Simulation summary

We ran DFT (PBEsol) on C54 TiSi2 (space group Fddd) and found that its volume is 14 Å³ per atom. As measured, TiSi2 (Fddd) has a volume of 14.14 Å³/atom (diffraction).
We ran PBE+D3(BJ) on a neutral Sn vacancy in α-SnO (space group P4/nmm) (32-atom cell, O-rich) and found that its formation energy is -0.6 eV.
We ran HSE03 on the (010) monoclinic AlGa2B3N6 surface (space group Cm, #8) (4.3 Å thick film) and found that its calculated smallest direct gap is 1.660 eV.
When the (001) orthorhombic HfTa2Ge6 surface (space group C222, #21) (6.8 Å thick film) is calculated with DFT (r2SCAN), the work function is 4.5 eV.
We ran LDA+U on tetragonal Pb2HfTiO6 (space group I4/m, #87) and found that its electron effective mass is 0.27 electron masses.
We ran DFT (PBE) on the (101) surface of α-cristobalite-like CO2 (space group P41212) (9.9 Å film) and found that its ionization energy is 9.4 eV.
We ran hybrid DFT (HSE06) on cubic Sn3PbSe4 (space group Pm-3m, #221) and found that its calculated band gap is 0.0 eV.
When the (11-20) trigonal ScInN2 surface (space group P3m1, #156) (5.3 Å thick film) is calculated with B3LYP+D3(BJ)-ATM, the calculated smallest direct gap is 2.402 eV.
We ran DFT (PBE) on Ga_Si (site 2 of 4) in trigonal NbSiC2 (space group P3m1, #156) (with 8.33% gallium) (remark: doubtful: the average over energy may be far from the value at the Fermi level itself, and can even change the other way) and found that its density of states within about 0.4 eV of the Fermi level is 0.211 states/eV per atom.
When Al_Ga in trigonal Sc2GaN3 (space group P-3m1, #164) (on 1 of 4 sublattice sites) is calculated with DFT (PBEsol), the lattice constant a is 3.116 Å, the lattice constant c is 7.498 Å, the mean distance from the doped site to its 6 nearest neighbours is 2.114 Å and the change in volume per atom is -0.827 %.
We ran DFT (PBEsol) on Co_Mn^× in monoclinic MnCoSb6 (space group C2/m, #12) (32 atoms per supercell) and found that its density of states within about 0.4 eV of the Fermi level is 0.400 states/eV per atom, its spin polarisation near the Fermi level is -65.05 %, its net spin moment of the cell is 5.971 μB and its largest spin moment on one atom is 2.160 μB.
When Pd2Pt2Al3Ge (space group P1) is calculated with DFT (PBEsol), the formation energy is -0.9 eV per atom.
When a neutral Zn vacancy (site 3 of 3) in Mg4Zn3O7 (space group Cm) (28-atom cell) is calculated with DFT (PBEsol), the calculated widest gap near the Fermi level is 2.863 eV and the calculated gap between filled and empty levels is 0.000 eV.
We ran PBE+D3(BJ) on a 2D form of monoclinic Sn2PtSSe5 (space group Cm, #8) (1 monolayer) (remark: doubtful) and found that its hole mass (harmonic mean over directions) is 0.638 m_e.
We ran DFT (PBEsol) on trigonal Ga2AlAsSb2 (space group P3m1, #156) (remark: without LO-TO splitting) and found that its highest zone-center phonon is 352 cm⁻¹.
When rhombohedral Al2PSb (space group R3m, #160) is calculated with DFT (r2SCAN), the calculated band gap is 0.8 eV.